cubic Fe5O8Zn [F-43m] was studied in DFT-PBEsol (remark: not the ground state), where its calculated band gap equals 0.00 eV.
Within DFT (LDA), 6H-SZn is found to have a calculated band gap of 2.14 eV. When it is measured, the band gap is 3.84 eV (6H).
Within HSE06@PBE, Al2SeS [R3m] is found to have a calculated band gap of 2.00 eV.
trigonal MgNb2O9Pb2Sr [P-3m1] was studied in PW91, where its calculated band gap equals 2.74 eV.
Within DFT-HSE06, a two-dimensional (2D) nanosheet of rhombohedral Cl3Sc [R-3] (N = 3 layers) is found to have a calculated band gap of 5.34 eV.
Within PBE+D3, a trigonal CGa2O(11-20) slab [P3m1] (slab thickness = 5.0 Å) is found to have a calculated band gap of 0.00 eV.
a clinoenstatite-type GeMgO3(001) slab (slab thickness = 10.3 Å) was studied in HSE06@PBE, where its calculated band gap equals 3.88 eV. In the lab, bulk GeMgO3 (Pbca) shows an optical gap of 5.68 eV (polycrystal, 295 K, diffuse reflectance).
monoclinic Ge6SiTaTi4 [P2] was studied in DFT (LDA), where its calculated band gap equals 0.00 eV.